Simulation summary

* orthorhombic BeZnS₂ (Pna2₁), (1 0 0) facet, 12.4 Å thin film: r²SCAN surface energy σ 0.55 J m⁻²
* orthorhombic K₂AgSb (Cmcm), point defect Zn_Ag, on 1 of 8 sublattice sites: GGA-PBEsol (remark: doubtful) ΔE_sub 0.70 eV
* rock-salt NbC (Fm-3m): WC mean atomic volume 11.1 Å³ per atom [observed: volume = 11.16 Å³/atom (diffraction)]
* EuGa (C2/m), (001) surface, 5.2 Å film: HISS net magnetization 3.69 μB per atom
* NbMo, (110) film, about 9 Å thick, with Ta for the outermost Nb: BEEF-vdW near-Fermi-level density of states (DOS, window half-width ≈ 0.2 eV) 0.943 states/eV per atom
* monoclinic Mg₇AgSi₄ (Cm), middle pair: HSEsol near-Fermi-level density of states (DOS, window half-width ≈ 0.4 eV) 0.236 states/eV per atom
* triclinic Ba₃NiRu₂Ir₃Sb₅As (P1): PET-OMat-S (machine-learned potential) polycrystalline shear wave velocity 1.631 km/s, Debye characteristic temperature from elastic data 187.0 K
* orthorhombic Ba₂Se₃ (Cmc2₁), point defect Ca_Ba, on 1 of 12 sublattice sites: r2SCANh calculated largest E_g near the Fermi energy 2.180 eV, calculated occupied-unoccupied gap 2.180 eV
* rhombohedral Na₂LiTlCl₆ (R3), neutral point defect Na_Tl, 40 atoms per supercell, pure elements as reference: SCAN+rVV10 (remark: doubtful: it includes the strain energy of another functional's geometry) defect formation energy 1.07 eV
* trigonal HfB₂ (P-3m1), point defect Al_B, on 1 of 36 sublattice sites: r²SCAN ΔE_sub 3.77 eV
* rhombohedral Mg₂In₃MnS₈ (R-3m): r2SCAN+rVV10 near-Fermi-level density of states (DOS, window half-width ≈ 0.4 eV) 0.143 states/eV per atom, electron spin polarization in an energy window around E_F 99.75 %, largest on-site spin moment 3.982 μ_B
* orthorhombic CaTi₃Bi₄ (Fmmm): HSE12 near-Fermi-level density of states (DOS, window half-width ≈ 0.4 eV) 0.256 states/eV per atom
* monoclinic WSeTe (C2/m), two-dimensional (2D) nanosheet, 1-layer-thick film: vdW-DF (remark: doubtful: it includes the strain energy of another functional's geometry) E_f -0.07 eV/atom
* monoclinic LaBiO₄ (C2/c), (0 0 1) facet, 4.1 Å thin film: r2SCAN+D3(BJ)-ATM electron affinity 4.45 eV
* orthorhombic In₃Al₂N₅ (Imm2), neutral point defect V_In (site 2 of 2), 30 atoms per supercell, pure elements as reference: GGA-PBEsol defect formation energy 6.36 eV
* tetragonal V₂W (I4/mmm), neutral point defect Oᵢ, 27-atom simulation cell, V-rich chemical potentials: HSE (remark: doubtful: it includes the strain energy of another functional's geometry) defect formation energy -3.34 eV
* rhombohedral KIrS₂ (R3m), (11-20) facet, 12.9 Å thin film: HISS+SOC valence band maximum below the vacuum level 4.11 eV
* orthorhombic LiAlSi₂O₆ (C222), point defect Hg_Al, on 1 of 4 sublattice sites: LAK calculated largest E_g near the Fermi energy 3.775 eV, calculated occupied-unoccupied gap 0.530 eV
* PrAuAl (Pnma), (010) surface, 4.5 Å film: GGA-PBEsol near-Fermi-level density of states (DOS, window half-width ≈ 0.2 eV) 2.904 states/eV per atom, electron spin polarization in an energy window around E_F 77.12 %, largest on-site spin moment 2.342 μ_B
* orthorhombic Pd₃Cu₃Ga₂ (Pmmm), neutral point defect V_Cu (next to 4 Cu, 4 Ga and 4 Pd), 32 atoms per supercell, pure elements as reference: SevenNet-0 (machine-learned potential) defect formation energy 0.42 eV
* tetragonal PtNi₅ (P4/mmm), (1 0 1) facet, 12.5 Å thin film: GGA-PBEsol surface energy σ 2.40 J m⁻²
* CaLaCuGa (F-43m): PET-MAD-S 1.6 (machine-learned potential) E_f -0.35 eV/atom
* InGeS₃, point defect Te_S in a sheet, 4.17% Te substitution: r²SCAN (remark: doubtful) electron affinity 4.49 eV
* Mg4CuZn, (100) film, about 13 Å thick, with In for the outermost Mg: optPBE-vdW work function Φ 4.29 eV
* TiVS3 (P21/m), (100) surface, 11.4 Å film: GGA-PBEsol net magnetization 0.09 μB per atom
* triclinic La₈CuSn₂ (P-1), point defect Sb_Sn, on 1 of 6 sublattice sites: HSE near-Fermi-level density of states (DOS, window half-width ≈ 0.4 eV) 0.822 states/eV per atom
* Fr5Br2I3 (C2/m): HSE minimum distance between any two atoms 3.789 Å
* Sc2HfRh9 (P4/mmm), Zr substituting for Sc, 1 in 8: GGA-PBEsol near-Fermi-level density of states (DOS, window half-width ≈ 0.4 eV) 0.937 states/eV per atom
* tetragonal SrInP (P4/nmm), (1 1 0) facet, 9.1 Å thin film: GGA-PBEsol surface energy σ 0.41 J m⁻²
* orthorhombic Zr₅In₃ (Cmmm): PET-OMAD-S (machine-learned potential) E_f -0.31 eV/atom
* Au₃Ag₈, film with its surfaces parallel to the (100) planes, parent-cubic {510} orientation, thickness of about 9 Å, with replacement of the outermost silver by copper: r²SCAN work function Φ 4.35 eV
* rhombohedral HfZr₃S₈ (R-3m), two-dimensional (2D) nanosheet, 2L: HSE06+D3 mean nearest-neighbour distance 2.543 Å, vertical distance between the top and bottom atoms 9.008 Å, average layer-to-layer distance 6.129 Å